hexagonal InGaO3 [P63/mmc], +0.5% uniaxial strain along [0001] by DFT-PBEsol → volume 11.6 Å3/atom; vs experimental value: unstrained InGaO3 (P63/mmc): volume = 11.42 Å³/atom (diffraction)